Calculated properties

Task: estimate the DFT (r2SCAN) result for MoCdSr2O6 (C2/m, no. 12).
Answer: static dielectric constant 36.1

Task: estimate the DFT (r2SCAN) result for Ge3SeS2 (Pnma, no. 62).
Answer: static dielectric constant 15.3

Task: estimate the r2SCAN+rVV10 result for ZrNBr (zirconium nitride bromide) (I-4m2, no. 119).
Answer: static dielectric constant 15.5

Q: What does r2SCAN+rVV10 give for Hg2TiTe4 (I-4)?
A: The static dielectric constant is 30.7.

Q: What does r2SCAN+D4 give for AuSCl (P21/c)?
A: The static dielectric constant is 8.3.

Task: estimate the r2SCAN+rVV10 result for MgRbHF2 (P4/mmm, no. 123).
Answer: static dielectric constant 6.7

Task: estimate the r2SCAN+rVV10 result for In2CaTe4 (I422, no. 97).
Answer: static dielectric constant 23.7

Task: estimate the DFT (r2SCAN) result for Pb2Cs3F7 (C2/c, no. 15).
Answer: static dielectric constant 12.1

Q: What does DFT (r2SCAN) give for VNaF6 (P312, no. 149)?
A: The static dielectric constant is 5.1.

Q: What does DFT (r2SCAN) give for ZrAuTlTe3 (Cmc21, no. 36)?
A: The static dielectric constant is 32.0.

Task: estimate the DFT (r2SCAN) result for NbDySr2O6 (P21/c, no. 14).
Answer: static dielectric constant 31.7
Experiment gives Sr(Dy0.5Nb0.5)O3 (alloy, P21/c) a static permittivity of 33 (ceramic, at microwave frequency).

Task: estimate the DFT (r2SCAN) result for Cs2Na3C2N7 (P1, no. 1).
Answer: static dielectric constant 8.5

Task: estimate the DFT (r2SCAN) result for cerussite (PbCO3) (Pnma).
Answer: static dielectric constant 26.8
When it is measured, the static permittivity is 18.6 (powder, 288 K, dielectric measurement at 100 MHz).

Q: What does r2SCAN+rVV10 give for PbF2 (Fm-3m)?
A: The static dielectric constant is 26.9.
Measurements on it find a static permittivity of 29.3 (cubic).

Task: estimate the DFT (r2SCAN) result for ScSbO4 (Cmmm, no. 65).
Answer: static dielectric constant 13.5

Task: estimate the r2SCAN+rVV10 result for TiIrP (F-43m).
Answer: static dielectric constant 23.1

Q: What does r2SCAN+rVV10 give for Pb2LiRbTe3 (R3m, no. 160)?
A: The static dielectric constant is 24.2.

Q: What does r2SCAN+rVV10 give for cotunnite-type tin(II) chloride (Pnma, no. 62)?
A: The static dielectric constant is 59.1.

Task: estimate the DFT (r2SCAN) result for Ba3Lu4(PO4)6 (P21).
Answer: static dielectric constant 10.0

Q: What does r2SCAN+rVV10 give for CuY2KS4 (Cmcm, no. 63)?
A: The static dielectric constant is 13.3.

Task: estimate the DFT (r2SCAN) result for ScAu2LuO4 (P2/m, no. 10).
Answer: static dielectric constant 13.0

Task: estimate the r2SCAN+rVV10 result for chalcopyrite copper gallium disulfide.
Answer: static dielectric constant 9.7
Measurements on it find a static permittivity of 7.6.

Task: estimate the r2SCAN+rVV10 result for Sn2SiS4 (P21).
Answer: static dielectric constant 38.7

Task: estimate the DFT (r2SCAN) result for LiKO (P63/mmc, no. 194).
Answer: static dielectric constant 10.1